Calculated properties

Within DFT (PBEsol), Pb2SeSO6 (Pm) is found to have a theoretical direct band gap of 2.894 eV.
Within DFT (PBE), MgS (P63mc) (at 1.5 GPa) is found to have a theoretical direct band gap of 3.454 eV.
Zr2PbBaO6 (Pmm2) (+3% biaxial strain in the (010) plane) was studied in DFT (PBE), where its theoretical bandgap equals 3.4 eV.
When ZnO (P63mc) is measured, the highest zone-centre phonon is 551.7 cm⁻¹ (single crystal, 10 K, inelastic neutron scattering). Within DFT (PBEsol), ZnO (remark: without LO-TO splitting) is found to have a highest-frequency Γ mode without LO–TO splitting of 532 1/cm.
NbP (I41md) (at 2 GPa) was studied in PET-OMAD-S+D3(BJ) (machine-learned potential), where its volume per atom equals 15 Å³/atom.
Pb2HfTiO6 (Fm-3m) (+2% biaxial strain in the (001) plane, other dimensions held) was studied in DFT (r2SCAN) (remark: doubtful), where its ΔE vs. the undeformed cell equals 12.96 meV/atom.
Within DFT (PBE), PbSnPBi (R3m) (at 1 GPa) is found to have a volume change of -3.622 %.
Within PET-OMat-S (machine-learned potential), Pt3ZnO6 (Cmmm) (+1.5% uniaxial strain along [100]) is found to have a volume per atom of 12 Å³/atom.
An atomically thin sheet of ordered Sn0.5Ge0.5S2 was studied in DFT (PBEsol), where its cell parameter a equals 3.518 Å, its b equals 6.113 Å, its mean nearest-neighbor separation equals 2.447 Å and its height difference Δz between the highest and lowest atoms equals 2.901 Å.
ordered PbZr0.5Ti0.5O3 (Amm2) (at 15 GPa) was studied in SevenNet-0 (machine-learned potential), where its volume per atom equals 13 Å³/atom.
ordered GeSe0.4Te0.6 (R-3m) (at 0.5 GPa) was studied in PET-OMat-S (machine-learned potential), where its volume per atom equals 25 Å³/atom.
Within DFT (PBEsol), InKOSe (Pmm2) (-1.2% uniaxial strain along [100]) is found to have a largest In–ligand distance in the first coordination shell of 2.118 Å and an average strain perpendicular to the loading direction of 0.256 %.
Within PET-OMAD-S (machine-learned potential), B2 AgSc (Pm-3m) is found to have a longitudinal sound velocity vl (polycrystalline) of 4.421 km/s, an aggregate shear-wave velocity VS of 2.213 km/s and a Debye temperature (elastic) of 275.4 K.
Within DFT (PBEsol), ordered Ta0.5Nb0.5C (Imm2) is found to have a formation enthalpy of -0.2 eV atom⁻¹.
Hg2STe (P-4m2) (+1% uniaxial strain along [001]) was studied in DFT (PBEsol), where its ΔE vs. the undeformed cell equals 0.210 meV/atom and its σ (uniaxial, tension positive) equals 0.241 GPa.
In2GaAlSbAs3 (Pmm2) (+2% uniaxial strain along [010], other dimensions held) was studied in hybrid DFT (HSE06), where its theoretical bandgap equals 0.8 eV.
LaRu2FeO6 (R3) was studied in PET-OMat-S (machine-learned potential), where its Voigt–Reuss–Hill shear modulus equals 44.21 GPa, its modulus of elasticity (Hill average) equals 122.0 GPa, its single-crystal elastic constant C11 equals 263.2 GPa, its single-crystal elastic constant C12 equals 169.8 GPa, its single-crystal elastic constant C13 equals 137.2 GPa and its single-crystal elastic constant C33 equals 173.4 GPa.
Within mBJ, LiAsF6 (R-3) (+1.12% shear strain between [11-20] and [1-100]) is found to have a theoretical direct band gap of 8.008 eV.
Within SevenNet-0 (machine-learned potential), TiHfMgO5 (Amm2) (-3.6% uniaxial strain along [001], other dimensions held) is found to have a ΔE vs. the undeformed cell of 13.19 meV/atom and a σ (uniaxial, tension positive) of -9.386 GPa.
Within DFT (PBEsol), VTiGe2 (Pmmm) (remark: without LO-TO splitting) is found to have a highest-frequency Γ mode without LO–TO splitting of 364 1/cm.
BiV6N2 (P312) was studied in PET-OMAD-S (machine-learned potential), where its frequency of the lowest Γ-point optical mode (negative values denote imaginary frequencies) equals -95.26 1/cm.
PbBi2Ca (P4/mmm) was studied in DFT (PBEsol), where its bulk modulus K equals 47 GPa.
Within DFT (PBEsol), an atomically thin sheet of NbSI2 is found to have a height difference Δz between the highest and lowest atoms of 4.499 Å, a cell parameter a of 4.774 Å, a b of 7.474 Å and a mean bond length between the S site and its 2 nearest neighbours of 2.389 Å.
alpha-PbF2 (Pnma) (+0.5% biaxial strain in the (010) plane) was studied in DFT (PBEsol), where its electron effective mass equals 0.87 m0.